Simulation summary

formula & symmetry & system & theory & remark & formation energy [eV/atom] & measured \\
\hline
Sc$_3$CrN$_4$ & P2/c & - & optPBE-vdW & doubtful: it includes the strain energy of another functional's geometry & -1.72 & - \\
NiRhTe & F$\bar{4}$3m & - & r2SCAN & - & -0.02 & - \\
NaBiS2 & R3m & R3m order with 55% unlike pairs & PET-OMAD-S (machine-learned potential) & - & -0.72 & - \\
SbAl$_4$BAs$_6$ & P3m1 & - & r2SCAN+D3(BJ) & doubtful: it includes the strain energy of another functional's geometry & -0.19 & - \\
TaW$_2$B$_4$ & Immm & - & rSCAN & - & -0.51 & - \\
Cr2FeCo9N3 & P-3m1 & - & SevenNet-l3i5 (machine-learned potential) & - & 0.00 & - \\
ZrSn$_2$Se$_6$ & P$\bar{3}$m1 & - & r2SCAN+rVV10 & doubtful: it includes the strain energy of another functional's geometry & -0.82 & - \\
ordered Sn$_{0.75}$Si$_{0.25}$O$_2$ & I$\bar{4}$2m & - & PBEsol & - & -1.86 & - \\
BaPbIrGe$_2$ & I4mm & - & r2SCAN+rVV10 & - & -0.48 & - \\
BaWN$_3$ & C2/m & - & LDA & doubtful: it includes the strain energy of another functional's geometry & -1.17 & - \\
CBr$_3$F$_3$Ge & C2/m & - & SevenNet-l3i5+D3(BJ) (machine-learned potential) & - & -1.20 & - \\
Sc$_4$FeSeS$_2$ & P2/m & - & HSE06 & - & -1.29 & - \\
SrCaN4 & C2 & - & r2SCAN+rVV10 & doubtful: it includes the strain energy of another functional's geometry & -0.73 & - \\
Co$_2$NiSn & P4/mmm & - & GAM & doubtful & -0.06 & - \\
C$_6$H$_{12}$Cl$_2$HgN$_4$Te$_3$ & P$\bar{1}$ & - & LDA & doubtful: it includes the strain energy of another functional's geometry & -0.18 & - \\
ordered Pb₃MgTe₀.₅S₀.₅Se₃ & I4mm, #107 & - & LDA & doubtful: it includes the strain energy of another functional's geometry & -0.69 & - \\
Hg$_3$Zn$_2$S$_2$Te$_3$ & Imm2 & - & r2SCAN+SOC & doubtful: it includes the strain energy of another functional's geometry & -0.40 & - \\
Sn$_3$SiO & Cmcm & - & LDA & doubtful: it includes the strain energy of another functional's geometry & -0.25 & - \\
KAgF$_2$ & Pmma & - & PBEsol & - & -1.74 & - \\
Ca$_2$NiGe$_2$ & C2/m & - & BEEF-vdW & doubtful: it includes the strain energy of another functional's geometry & -0.57 & - \\
La$_3$Pd$_4$Hg$_4$ & Immm & - & HSE06 & - & -0.78 & - \\
SnSSe & C2/m & - & optB88-vdW & doubtful: it includes the strain energy of another functional's geometry & -0.47 & - \\
MgTi$_2$Ga & I$\bar{4}$m2 & - & LDA & - & -0.09 & - \\
Pt$_3$Al & Pmmn & - & OFR2 & doubtful: it includes the strain energy of another functional's geometry & -0.56 & Pt3Al (P4/mbm): formation enthalpy -0.7255 eV/atom (quoted from the de Boer 1988 and Pretorius 1991 compilations) \\